First-principles data

Within PET-OMat-S (machine-learned potential), InGaAlSb3 (P3m1) is found to have a single-crystal elastic constant C44 of 20.50 GPa, a ν (Hill average) of 0.274, a hardness (Vickers, empirical estimate) of 3.381 GPa, a longitudinal acoustic velocity (polycrystalline average) of 3.811 km s⁻¹, a polycrystalline shear wave velocity of 2.127 km s⁻¹ and a θ_D from elastic constants of 221.5 K.
Within MACE-MPA-0 (machine-learned potential), In6NP3Sb2 (P3m1) is found to have a single-crystal elastic constant C44 of 13.68 GPa, a ν (Hill average) of 0.381, a hardness (Vickers, empirical estimate) of 2.217 GPa, a longitudinal acoustic velocity (polycrystalline average) of 3.824 km s⁻¹, a polycrystalline shear wave velocity of 1.676 km s⁻¹ and a θ_D from elastic constants of 186.6 K.
Cs5RbI6 (P-3m1) was studied in SevenNet-0 (machine-learned potential), where its single-crystal elastic constant C44 equals 6.88 GPa.
Within SevenNet-0 (machine-learned potential), Ge11C (P3m1) is found to have a single-crystal elastic constant C44 of 21.40 GPa.
Pb6PAs3 (R-3m) was studied in PET-MAD-S 1.6 (machine-learned potential), where its single-crystal elastic constant C44 equals 5.77 GPa.
Ta (Im-3m) was studied in DFT (PBEsol), where its single-crystal elastic constant C44 equals 77.16 GPa. Measurements on it find a C44 of 82 GPa (bcc).
Ga2PAs (R3m) (with the lattice vectors of In2PAs) was studied in PET-OMat-S (machine-learned potential), where its single-crystal elastic constant C44 equals 28.85 GPa, its ν (Hill average) equals -0.050, its longitudinal acoustic velocity (polycrystalline average) equals 3.955 km s⁻¹, its polycrystalline shear wave velocity equals 2.862 km s⁻¹ and its θ_D from elastic constants equals 303.1 K.
Within PET-OMat-S (machine-learned potential), VWN2 (P-3m1) is found to have a single-crystal elastic constant C44 of 284.3 GPa, a ν (Hill average) of 0.228, a longitudinal acoustic velocity (polycrystalline average) of 7.577 km s⁻¹, a polycrystalline shear wave velocity of 4.498 km s⁻¹ and a θ_D from elastic constants of 700.4 K.
Within PET-OMAD-S (machine-learned potential), Pd2SeTe (P-6m2) is found to have a single-crystal elastic constant C44 of 9.58 GPa, a ν (Hill average) of 0.444, a longitudinal acoustic velocity (polycrystalline average) of 3.928 km s⁻¹, a polycrystalline shear wave velocity of 1.244 km s⁻¹ and a θ_D from elastic constants of 156.6 K.
WMoSe2Te2 (P-6m2) was studied in PET-OMat-S+D3(BJ) (machine-learned potential), where its single-crystal elastic constant C44 equals 19.91 GPa and its ν (Hill average) equals 0.238.
Within PET-OMAD-S (machine-learned potential), BaNbS3 (P63/mmc) is found to have a single-crystal elastic constant C44 of 5.68 GPa and a ν (Hill average) of 0.356.
Within PET-OMAD-S (machine-learned potential), InAlBi2 (P3m1) is found to have a single-crystal elastic constant C44 of 13.90 GPa, a ν (Hill average) of 0.316, a longitudinal acoustic velocity (polycrystalline average) of 2.963 km s⁻¹, a polycrystalline shear wave velocity of 1.536 km s⁻¹ and a θ_D from elastic constants of 156.6 K.
Within PET-OMat-S (machine-learned potential), MoCuAl10 (R-3) is found to have a single-crystal elastic constant C44 of 20.92 GPa, a ν (Hill average) of 0.366, a longitudinal acoustic velocity (polycrystalline average) of 6.153 km s⁻¹, a polycrystalline shear wave velocity of 2.832 km s⁻¹ and a θ_D from elastic constants of 379.5 K.
Within DFT (PBEsol), Cu (Fm-3m) is found to have a single-crystal elastic constant C44 of 91.95 GPa, a ν (Hill average) of 0.342, a longitudinal acoustic velocity (polycrystalline average) of 5.145 km s⁻¹, a polycrystalline shear wave velocity of 2.524 km s⁻¹ and a θ_D from elastic constants of 374.5 K. In the lab, it shows a C44 of 75.4 GPa (fcc), a Poisson's ratio of 0.34 (polycrystal, 295 K), a longitudinal speed of sound of 4.76 km/s (293 K, ultrasonic), a transverse speed of sound of 2.27 km/s (298 K) and a Debye temperature of 315 K (fcc, mean value).
Within MACE-MPA-0 (machine-learned potential), Ag5InBiO6 (P312) is found to have a single-crystal elastic constant C44 of 10.93 GPa.
Within PET-OMat-S (machine-learned potential), Ru3Cu3Al2 (R-3m) is found to have a single-crystal elastic constant C44 of 39.93 GPa.
Within PET-MAD-S 1.6+D3(BJ) (machine-learned potential), ZnGeN2 (R3m) is found to have a single-crystal elastic constant C44 of 79.08 GPa, a ν (Hill average) of 0.271, a longitudinal acoustic velocity (polycrystalline average) of 6.862 km s⁻¹, a polycrystalline shear wave velocity of 3.848 km s⁻¹ and a θ_D from elastic constants of 566.7 K.
Sn2Pb3Si3 (P3m1) was studied in SevenNet-l3i5 (machine-learned potential), where its single-crystal elastic constant C44 equals 9.38 GPa, its ν (Hill average) equals 0.367, its longitudinal acoustic velocity (polycrystalline average) equals 3.099 km s⁻¹, its polycrystalline shear wave velocity equals 1.419 km s⁻¹ and its θ_D from elastic constants equals 148.6 K.
Within PET-OMAD-S (machine-learned potential), CdMg4S5 (R3m) is found to have a single-crystal elastic constant C44 of 15.51 GPa.
Within MACE-MPA-0+D3(BJ) (machine-learned potential), Ga4P2AsSb (P-42m) (with the lattice vectors of In4P2AsSb) is found to have a single-crystal elastic constant C44 of 34.97 GPa, a ν (Hill average) of 0.025, a longitudinal acoustic velocity (polycrystalline average) of 3.830 km s⁻¹, a polycrystalline shear wave velocity of 2.674 km s⁻¹ and a θ_D from elastic constants of 282.7 K.
Within Stillinger-Weber (force field), Zn6Te5Se (P31m) is found to have a single-crystal elastic constant C44 of 20.98 GPa, a ν (Hill average) of 0.326, a longitudinal acoustic velocity (polycrystalline average) of 4.028 km s⁻¹, a polycrystalline shear wave velocity of 2.048 km s⁻¹ and a θ_D from elastic constants of 226.8 K.
Co3Ge2Se2 (R-3m) was studied in PET-OMat-S (machine-learned potential), where its single-crystal elastic constant C44 equals 59.87 GPa.
PbTiCSn (P3m1) was studied in PET-OMat-S (machine-learned potential), where its single-crystal elastic constant C44 equals 21.68 GPa, its ν (Hill average) equals 0.308, its longitudinal acoustic velocity (polycrystalline average) equals 3.710 km s⁻¹, its polycrystalline shear wave velocity equals 1.952 km s⁻¹ and its θ_D from elastic constants equals 233.9 K.
Within PET-OMat-S (machine-learned potential), TiMoGe (P-62m) is found to have a single-crystal elastic constant C44 of 73.79 GPa, a ν (Hill average) of 0.333, a longitudinal acoustic velocity (polycrystalline average) of 5.799 km s⁻¹, a polycrystalline shear wave velocity of 2.900 km s⁻¹ and a θ_D from elastic constants of 385.2 K.